compound, symmetry, system, functional, remark, result, expt.
SrAg3SF, I4/mmm, no spin, DFT-r2SCAN, -, volume 18 Å³/atom, -
Lu2PtC, Cmcm, -, r2SCAN+rVV10, -, formation energy -0.8 eV/atom, -
Sc2AsS, "R-3m, #166", spin-orbit: if heavy, anisotropic Eliashberg theory in r2SCAN, -, "superconducting temperature by anisotropic Eliashberg theory in r2SCAN, with any correction for spin-orbit coupling 0.0 K", -
hafnium vanadium oxide HfV3O8, "Pc, #7", -, r2SCAN+U, -, net magnetic moment 0.2 μB/atom, -
copper cobalt rhodium oxide Cu3CoRh2O6, "C2/m, #12", -, r2SCAN+U, -, shear modulus 54 GPa; Young's modulus 147 GPa, -
lanthanum ruthenium nitride La3RuN5, "P4/ncc, #130", (101) facet, r2SCAN+rVV10, -, work function 3.0 eV, -
zirconium bromide ZrBr2, "P6_3/mmc, #194", -, r2SCAN+D4, -, density 5.47 g/cm³; energy above competing phases -50 meV/atom, ZrBr2 (phase not stated): density 5 g/cm³
GeTe2, "I-42d, #122", -, Boltzmann equation in r2SCAN+rVV10, -, "share of the lattice thermal conductivity that is tunnelling between modes at 300 K by the Boltzmann equation in r2SCAN 4.67 %; ratio of the best direction's lattice thermal conductivity to the worst's at 300 K by the Boltzmann equation in r2SCAN 1.69; lattice thermal conductivity in its worst direction at 300 K by the Boltzmann equation in r2SCAN 1.04 W/(m K); mean width of the phonons, as a share of their frequency, at 300 K by the Boltzmann equation in r2SCAN 1.59 %; mean lattice thermal conductivity at 300 K by the Boltzmann equation in r2SCAN 1.29 W/(m K); mean lattice thermal conductivity in r2SCAN with dispersion forces at 300 K in grains of 20 nm 0.740 W/(m K)", -
IrSi3As3, "Cmc2_1, #36", -, DFT-r2SCAN, -, net magnetic moment 0.0 μB/atom, -
yttrium zinc sulfide Y4ZnS3, "I4/mmm, #139", -, "r2SCAN, for the best-conducting or the mean polarisation", above a zero of ε1 at 0.79 eV that is too damped to count, energy of the lowest plasmon for the best-conducting or the mean polarisation 12.62 eV, -
Cs3Al3OSe4S (101) surface, "P2_1/c, #14", -, DFT-r2SCAN, -, surface energy 0.2 J/m2, -
cobalt arsenide Co7As, "P-6m2, #187", -, DFT-r2SCAN, -, shear modulus 69 GPa; Young's modulus 185 GPa, -
ordered ZrAs0.5P0.5, "P6_3/mmc, #194", -, DFT-r2SCAN, -, formation energy -1.5 eV/atom, -
Zn3BeSi2O8, "R3, #146", -, DFT-HSE06, -, calculated least direct gap 5.40 eV, -
gamma-CuI, F-43m, -, HSEsol, -, calculated least direct gap 2.58 eV; density 5.88 g/cm³; energy above competing phases -68 meV/atom, "band gap 3.12 eV, density 5.62 g/cm³ (marshite, 298 K)"
LaY3Rh3PtSbTe3 (120) surface, "Amm2, #38", -, DFT-r2SCAN, may be polar, surface energy 1.0 J/m2, -
platinum telluride PtTe2, "P-3m1, #164", -, r2SCAN+D4, -, bulk modulus 54 GPa, -
calcium nickel fluoride CaNi8F24, "R32, #155", -, DFT-r2SCAN, -, net magnetic moment 0.3 μB/atom, -
strontium platinum arsenide SrPt4As6, "C2/c, #15", -, strained cells' stresses (r2SCAN), -, "longitudinal modulus, as AMSET was given it 208 GPa", -
K2NaAgAl4S8, "P2_1/c, #14", -, DFT-HSE06, -, calculated least direct gap 3.87 eV, -
K2AsP, P212121, "temperature: 600, bands: hse06, carriers: electrons, doping: 19", phonons at Γ and the response to a field (r2SCAN), -, "static permittivity, as AMSET was given it 9.9; polar phonon's effective energy 17 meV", -
Lu2AsTe, "P6_3/mmc, #194", -, r2SCAN+rVV10, -, volume 25 Å³/atom, -
N-melilite (Y2Si3O3N4), -, (101) facet, DFT-r2SCAN, -, surface energy 1.7 J/m2, -
Ag3AlTe3, C2221, -, r2SCAN+rVV10, -, net magnetic moment 0.0 μB/atom, -
ordered Ba0.2Ca0.8Se, "R-3m, #166", "temperature: 300, bands: hse06, carriers: holes, doping: 19", phonons at Γ and the response to a field (r2SCAN+rVV10), -, "static permittivity, as AMSET was given it 11.3; polar phonon's effective energy 30 meV", -
AlTi(BO3)2, "P2/c, #13", -, r2SCAN+U, -, free path beyond which half of the heat is carried at 300 K by the Boltzmann equation in r2SCAN+U 30.6 nm; share of the heat-carrying phonons' scattering that is by four-phonon collisions at 300 K by the Boltzmann equation in r2SCAN+U 4.1 %; ratio of the lattice thermal conductivity to the linear expansion at 300 K in r2SCAN+U 2.70 MW/m, -
rhombohedral BiI3 (0001) surface, -, -, r2SCAN+rVV10, -, surface energy 0.1 J/m2, -
CsGaAlTaO6, "I4_1/a, #88", -, DFT-HSE06, -, volume 20 Å³/atom, -
Nb4CoNi intermetallic, "P4/mcc, #124", spin-orbit: if heavy, DFT-r2SCAN, -, "logarithmic mean energy of the phonons that couple in r2SCAN, with any correction for spin-orbit coupling 17.3 meV; London penetration depth without defects in r2SCAN, with any correction for spin-orbit coupling 75 nm; coherence length without defects in r2SCAN, with any correction for spin-orbit coupling 63 nm; spread of the superconducting gap over the Fermi surface in r2SCAN, with any correction for spin-orbit coupling 32 %; product of λ and the phonons' mean square energy in r2SCAN, with any correction for spin-orbit coupling 243 meV²; thermodynamic critical field at 0 K 54 mT", -
Ge4Si5O18, "C2, #5", -, DD-r2SCANH with spin-orbit coupling, -, excess of the least direct gap over the band gap by DD-r2SCANH 0.08 eV, -
B2 NiGa, Pm-3m, -, DFT-PBEsol, -, bulk modulus 178 GPa, -
barium indium oxide BaInO, "Pmma, #51", -, DFT-r2SCAN, -, bulk modulus 55 GPa, -